Simulation summary

r²SCAN+SOC predicts that SrAgAl5Ga (P4mm, tetragonal) has a V/N of 20 Å³ per atom. PBEsol predicts that Sc3MnC3 (Cmcm) has a V/N of 13 Å³ per atom. BEEF-vdW predicts that PtSSe (Cm, monoclinic) has a V/N of 23 Å³ per atom. r²SCAN+D3(BJ) predicts that Ca2SCl2 (P-3m1, trigonal) has a V/N of 25 Å³ per atom. rev-vdW-DF2 gives Hf3TiTe8 (R-3m) a V/N of 31 Å³ per atom. r²SCAN+rVV10 predicts that CdCl2-type CoCl2 has a V/N of 20 Å³ per atom. In experiments on it, the volume is 21.09 Å³/atom (diffraction). PBEsol predicts that BiSb3Te6 (Imm2) has a V/N of 31 Å³ per atom. rev-vdW-DF2 gives As2Se3 (Pnma) a V/N of 24 Å³ per atom. Experimentally, As2Se3 (P21/c) has a volume of 25.62 Å³/atom (diffraction).